HSE gives AgTaWO₆ [Ima2] a V/N of 15.5 Å³ per atom.
r2SCAN+D4 gives Bi₃AsTe₆ [R3m] a crystal density of 7.26 g/cm3 and an E_hull (compound itself excluded from the hull) of 22 meV/atom.
Boltzmann equation in PBEsol gives BeSnP₂ [I-42d] (temperature: 300) a mean κ_L at 300 K (BTE, PBEsol) of 31.17 W m-1 K-1, a smallest eigenvalue of κ_lat (PBEsol, phonon BTE, T = 300 K) of 29.29 W m-1 K-1, a PBEsol-BTE phonon thermal conductivity anisotropy factor (maximum/minimum) at T = 300 K of 1.10, a PBEsol-BTE average phonon linewidth normalized by frequency at 300 K of 0.30 % and a ratio of off-diagonal to total phonon thermal conductivity at 300 K in a PBEsol BTE calculation of 0.00 %.
Meep, on r2SCAN+U with the gap of HSE06 predicts that FeTi2O5 [Cmcm] has a wire-grid PER at 365 nm of 1.9 dB and a WGP transmission T (λ = 365 nm) of 92 %.
phonons alone in r2SCAN, at 300 K predicts that Li₂Ni₅Si [Pbam] has an electron λ_mfp (300 K, r2SCAN) of 7.9 nm.
r²SCAN gives CaAuP [P6₃/mmc] a V/N of 20.8 Å³ per atom. In experiments on it, the volume is 20.47 Å³/atom (diffraction).
r2SCANh gives Cs₂Se₃ [Cmc2₁] a theoretical lowest direct bandgap of 1.73 eV, a crystal density of 4.27 g/cm3 and an E_hull (compound itself excluded from the hull) of -40 meV/atom.
r²SCAN gives Nd₂O₂(O₂) [C2/m] (remark: 4f moments left out) a magnetic moment of 0.00 Bohr magnetons per atom.
r²SCAN predicts that La2ZnTiO6 [P21/c] has a crystal density of 6.54 g/cm3, an E_hull (compound itself excluded from the hull) of -2 meV/atom and an atomisation energy per atom of 6.38 eV/atom.
r²SCAN gives Sc3MgN [Pm-3m] a signed spin polarisation of the current (majority +, minority −) of 0.00 %, a smallest principal plasma frequency of 1.24 eV, a maximum directional plasma frequency ω_p,max of 1.24 eV, a ρλ product of 43.8 10⁻¹⁶ Ω m², a minimum ρλ over the transport axes of 43.8 10⁻¹⁶ Ω m² and a ρ × λ (worst-case axis) of 43.8 10⁻¹⁶ Ω m².
r²SCAN predicts that Sc₁₂Ni₆Bi [Im-3] has a V/N of 19.5 Å³ per atom.
r²SCAN gives Ti₃CO₃ [P2₁/m] a shear modulus G of 113 GPa and an E of 277 GPa.
HSE predicts that NaBaLaWO₆ [Pnnn] has a theoretical band-gap energy of 4.07 eV.
r²SCAN gives lithium antimonate [R3c] a bulk modulus K of 151 GPa.
Eliashberg theory (on r2SCAN's linear response, with PBEsol's spin-orbit correction) predicts that titanium diantimonide [I4/mcm] has an electronic heat capacity coefficient calculated with r2SCAN, after any correction for spin-orbit interaction of 1.24 mJ/(mol K²), a r2SCAN superconducting critical temperature from the anisotropic Eliashberg equations with any spin–orbit coupling (SOC) correction applied of 0.0 K, a λ of 0.10, a r2SCAN-based isotropic Migdal–Eliashberg critical temperature corrected for spin-orbit interaction where applicable of 0.0 K, an electron–phonon coupling constant times mean square phonon energy (r2SCAN, including any spin–orbit correction) of 39 meV² and a logarithmically averaged phonon energy ħω_log of 15.1 meV.
optB86b-vdW predicts that TlHClF [Ima2] has a magnetic moment of 0.00 Bohr magnetons per atom.
r²SCAN gives the (0001) surface of Nb2CAs MAX phase [P63/mmc] a surface energy of 1.79 J/m².
strained cells' stresses (r2SCAN+rVV10) gives PbLu₂Te₄ [P2/m] (temperature: 600, carriers: electrons, doping: 19) a longitudinal modulus M passed to AMSET of 73 GPa.
r²SCAN gives YCu₂Ge₂ [I4/mmm] a crystal density of 7.19 g/cm3, an E_hull (compound itself excluded from the hull) of -46 meV/atom, an atomisation energy per atom of 4.49 eV/atom and a density of states at the Fermi level of 0.22 per eV per atom.
r²SCAN gives LaCrOS₂ [Pnma] a magnetic moment of 0.60 Bohr magnetons per atom.
r²SCAN predicts that CsNb₄O₆ [P4/mmm] has a second-largest principal plasma energy ħω_p as a fraction of the largest of 0.97, a total solar absorptance of a smooth, flat surface of 59 %, a daylight transmittance at a film thickness of 10 nm of 38 %, a plasmonic figure of merit −ε′/ε″ at 633 nm of 0.00, an optical reflectance for 633 nm light of 42 % and a difference in reflectivity between polarization directions at a wavelength of 633 nm of 6 points.
r²SCAN predicts that Tl2S3 [Cmc21] has a magnetic moment of 0.00 Bohr magnetons per atom.
r²SCAN gives the (211) surface of Zr2Be2Tl [P4/mbm] an E_vac − E_F of 4.12 eV.
GGA-PBEsol predicts that Ni₇Al [I4/mmm] has a V/N of 10.6 Å³ per atom.